Calculated properties

[DFT-r2SCAN] TlGaF6 [R-3]: formation energy per atom = -2.44 eV per atom
[DFT-r2SCAN] Ca4Ni3Ge12 [P4mm]: formation energy per atom = -0.37 eV per atom
[r2SCAN+rVV10] BGGSe (BaGa2GeSe6) [P1]: formation energy per atom = -0.99 eV per atom
[r2SCAN+rVV10] La2Ru2Cl [P-6m2]: formation energy per atom = -0.89 eV per atom
[DFT-HSE06] sodium fluoride (NaF) [P63/mmc]: formation energy per atom = -2.80 eV per atom [experimental value: NaF (Fm-3m): formation enthalpy -575 kJ/mol (298 K)]
[DFT-r2SCAN] Li5La2Ni2N4 [I4/mmm]: formation energy per atom = -0.74 eV per atom
[r2SCAN+rVV10] CsMgAlCl6 [F-43m]: formation energy per atom = -1.99 eV per atom
[DFT-r2SCAN] Lu3MgC [Pm-3m]: formation energy per atom = -0.32 eV per atom
[DFT-r2SCAN] sodium yttrium double carbonate (NaY(CO3)2) [R-3]: formation energy per atom = -2.28 eV per atom
[DFT-r2SCAN] Mn2Ni2GeSb [I-42d]: formation energy per atom = -0.30 eV per atom
[DFT-r2SCAN] chalcostibite CuSbS2 [Pnma]: formation energy per atom = -0.32 eV per atom [experimental value: formation enthalpy -126.9 kJ/mol (powder, 298 K, EMF with a Cu+ solid electrolyte)]
[DFT-PBE] NaBF4 [F-43m]: formation energy per atom = -2.92 eV per atom [experimental value: NaBF4 (Cmcm): formation enthalpy -1844 kJ/mol]